| Formula | Symmetry | System | Method | Remark | Result | measured |
|---|---|---|---|---|---|---|
| CdPbS2 | R-3m | - | PBEsol | - | calculated band-gap energy 0.73 eV | - |
| Ba2AsTaO6 | P4/mmm | - | LDA | - | average volume per atom 13.6 Å³/atom | - |
| GaIn2Sb3Te9 | - | nanosheet | PBEsol | doubtful: the gap is so narrow that the bands may be crossed or inverted | calculated direct gap Eg,dir 0.325 eV | - |
| Ni2CoMn | Pmmm | -1.6% biaxial strain in the (001) plane | PBEsol | not the ground state | average volume per atom 10.5 Å³/atom | - |
| Cu3FeZr2 | R-3m | - | PET-OMat-S (machine-learned potential) | - | formation energy from the elements -0.09 eV per atom | - |
| BPS4 | I222 | - | CHGNet 0.3.0+D3(BJ) (machine-learned potential) | doubtful: it relaxed to a cell whose proportions differ from the given one's by over 8% | average volume per atom 19.9 Å³/atom | volume = 22.15 Å³/atom (diffraction) |
| Ga2PSb | R3m | -1% biaxial strain in the (0001) plane | LDA | - | electronic DOS in a window of about ±0.2 eV centered on the Fermi energy 0.041 states/eV per atom; elastic strain energy 2.250 meV per atom; mean in-plane normal stress in the tension-positive convention -1.564 GPa | - |
| MoSe2 | - | nanosheet | PBE | - | IP 5.32 eV | - |
| MoW2Si6 | C222 | - | PBE | doubtful | G_Hill 149.0 GPa; E_VRH 363.5 GPa; Poisson's ratio (Hill) 0.220; speed of sound (longitudinal, polycrystalline) 6.960 km/s; transverse acoustic velocity vT in polycrystalline form 4.172 km/s; Debye temperature from elastic constants 575.4 K | - |
| Ga2Cr2CaO7 | C2/c | - | r²SCAN | - | largest on-site spin moment 2.870 μ_B | - |
| antifluorite Mg2Ge | - | - | PBEsol | - | average volume per atom 21.5 Å³/atom | - |
| Ga3AlAs4 | I-42m | +1.5% biaxial strain in the (100) plane, other dimensions held | HSE06@PBE | - | calculated direct gap Eg,dir 1.283 eV | Ga0.75Al0.25As (alloy, F-43m): band gap = 1.81 eV (film, 300 K, direct, reflectivity) |
| MgZn5Te6 | R3 | - | PBEsol | - | orientationally averaged effective hole mass (harmonic average) 0.252 mₑ | - |
| PdCo2RuSi8 | Pmmm | - | PBEsol | - | electronic DOS in a window of about ±0.4 eV centered on the Fermi energy 0.319 states/eV per atom | - |
| fluorite CdF2 | Fm-3m | at 1.5 GPa | PET-MAD-S 1.6 (machine-learned potential) | - | average volume per atom 12.8 Å³/atom | CdF2 (Fm-3m) at ambient pressure: volume = 13.03 Å³/atom (diffraction) |
| Al6GaSbAs6 | Imm2 | - | PBE+D3 | - | electron effective mass m* 0.10 mₑ | - |
| ordered In0.5Ga0.5N | Cm | -1.5% uniaxial strain along [100] | GFN1-xTB (tight binding) | - | average volume per atom 14.8 Å³/atom | - |
| m-HfO2 | - | -2% biaxial strain in the (001) plane | PBE | - | average volume per atom 11.6 Å³/atom | unstrained HfO2 (P21/c): volume = 11.53 Å³/atom (diffraction) |
| IrCo3SiGe | Pm | - | PBE | - | density 10.80 g/cm³; mean nearest-neighbour (NN) spacing 2.363 angstrom; lattice constant a 5.125 angstrom; cell parameter along the b axis 3.824 angstrom; unit-cell edge length c 7.369 angstrom; β angle of the conventional unit cell 90.09 degrees | - |
| Al2BiLaO6 | P-3m1 | - | LDA | doubtful: it includes the strain energy of another functional's geometry | formation energy from the elements -2.78 eV per atom | - |
| WC-type NbN | P-6m2 | - | PBEsol | - | average volume per atom 10.6 Å³/atom | volume = 10.44 Å³/atom (diffraction) |
| HfLi2O3 | C2/m | +3% biaxial strain in the (001) plane, other dimensions held | HSE06@PBE | - | calculated band-gap energy 5.92 eV | - |
| VTaO5 | I4mm | at 20 GPa | PBEsol | - | average volume per atom 13.4 Å³/atom | VTaO5 (Pnma) at ambient pressure: volume = 16.19 Å³/atom (diffraction) |
| La3NbO7 | Cmcm | -1.2% biaxial strain in the (001) plane | PET-OMat-S (machine-learned potential) | - | average volume per atom 15.0 Å³/atom | unstrained La3NbO7 (Cmcm): volume = 15.01 Å³/atom (diffraction) |
| Sc2InAlO6 | R3 | +2% biaxial strain in the (0001) plane | HSE03 | - | calculated band-gap energy 4.40 eV | - |
| SrCd | R-3m | - | PBEsol | - | density 4.469 g/cm³; mean nearest-neighbour (NN) spacing 3.352 angstrom; lattice constant a 4.505 angstrom; mean distance d_avg of the 6 nearest atoms from the Sr site 3.352 angstrom | - |
| AgW3 | P2/m | - | EAM (force field) | - | lowest zone-center optical phonon frequency (negative if imaginary) 83.85 cm^-1 | - |
| NbWS3Te | P-6m2 | - | vdW-DF-cx | doubtful | electronic DOS in a window of about ±0.4 eV centered on the Fermi energy 0.399 states/eV per atom | - |
| Sn4S3Se4Te | P3m1 | -3% uniaxial strain along [0001] | r2SCAN+D3(BJ) | - | average transverse strain 0.314 % | - |
| KLiTe | P4/nmm | +3% biaxial strain in the (001) plane, other dimensions held | PBEsol | - | elastic strain energy 7.222 meV per atom; mean in-plane normal stress in the tension-positive convention 1.306 GPa | - |
| HfGeSi2O8 | Pm | - | PBEsol | - | orientationally averaged effective hole mass (harmonic average) 1.583 mₑ | - |
| Pd4DyLi | F-43m | -1.5% biaxial strain in the (001) plane | PBEsol | doubtful: the cells may be in different spin or electronic states, so their differences needn't come from the stated change | electronic DOS in a window of about ±0.2 eV centered on the Fermi energy 1.925 states/eV per atom; DOS spin polarization near EF -68.18 %; largest on-site spin moment 4.649 μ_B; elastic strain energy -42.27 meV per atom; mean in-plane normal stress in the tension-positive convention -2.746 GPa | - |